When TeF4 (space group P212121) is calculated with DFT-HSE06, the computed band gap is 5.87 eV.

We ran r2SCAN+U on Ni8ScB15O32 (space group P1, No. 1) and found that its computed band gap is 3.64 eV.

We ran DFT-PBEsol on cobalt digermanide (space group Cmce, No. 64) and found that its computed band gap is 0.00 eV. Experiment gives CoGe2 (phase not stated) a band gap of 0 eV (metallic, no gap).

When C4O2S4 (space group P21/c) is calculated with an optimally tuned hybrid, the computed band gap is 4.81 eV.

When CsTbMgTe3 (space group Cmcm) is calculated with DFT-HSE06 (remark: 4f levels left out), the computed band gap is 2.43 eV.

When K2MgZnF6 (potassium magnesium zinc fluoride) (space group Fm-3m, No. 225) is calculated with DD-r2SCANH with spin-orbit coupling, the computed band gap is 12.27 eV.

We ran DFT-HSE06 on paraelectric LiNbO3 (space group R-3c) and found that its computed band gap is 3.96 eV. When LiNbO3 (trigonal, R3c) is measured, the band gap is 4.0 eV.

We ran DFT-HSE06 on CrSeCl (space group Pmmn, No. 59) and found that its computed band gap is 1.05 eV.

When Y6Te5S (space group C2/m) is calculated with DFT-r2SCAN, the computed band gap is 0.00 eV.

We ran an optimally tuned hybrid with spin-orbit coupling on defect chalcopyrite cadmium gallium telluride and found that its computed band gap is 1.92 eV.

When BaMg8Cd3S12 (barium magnesium cadmium sulfide) (space group P1, No. 1) is calculated with r2SCANh, the computed band gap is 3.55 eV.

When lead(II) sulfide (space group Cmcm, No. 63) is calculated with an optimally tuned hybrid with spin-orbit coupling, the computed band gap is 1.28 eV. In experiments on PbS (phase not stated), the band gap is 0.41 eV (bulk crystal).

We ran DFT-HSE06 on CuMg2Nb2O8 (space group C2/c) and found that its computed band gap is 3.87 eV.

When PtTh4Te4 (platinum thorium telluride) (space group C2/m, No. 12) is calculated with DFT-HSE06, the computed band gap is 0.00 eV.

When ErAgW2O8 (erbium silver tungsten oxide) (space group C2/m, No. 12) is calculated with DD-r2SCANH (remark: 4f levels left out), the computed band gap is 5.24 eV.

We ran DFT-HSE06 on ZrMoN2 (zirconium molybdenum nitride) (space group Pnma, No. 62) and found that its computed band gap is 0.00 eV.

When Na3VO3S (space group R3c, No. 161) is calculated with DFT-HSE06, the computed band gap is 4.37 eV.

We ran r2SCANh on Ag8BiCd16Al7S32 (space group I-42m) and found that its computed band gap is 2.00 eV.

We ran DFT-HSE06 on hexagonal cadmium sulphide and found that its computed band gap is 2.23 eV. Experimentally, it has a band gap of 2.42 eV (bulk).

When CaS3O10 (space group P21/c, No. 14) is calculated with DFT-HSE06, the computed band gap is 7.28 eV.

When Ba2Ge2Se5 (space group Pnma, No. 62) is calculated with DD-r2SCANH with spin-orbit coupling, the computed band gap is 2.35 eV.

When TiSn2O4 (space group P42/mbc) is calculated with DD-r2SCANH with spin-orbit coupling, the computed band gap is 2.20 eV. Experimentally, it has a band gap of 1.5 eV (powder, surface photovoltage spectroscopy).

We ran HSE06 with spin-orbit coupling on ThAsTe (space group P4/nmm, No. 129) and found that its computed band gap is 0.00 eV.

We ran r2SCAN+rVV10 on Lu2In intermetallic (space group P63/mmc, No. 194) and found that its computed band gap is 0.00 eV.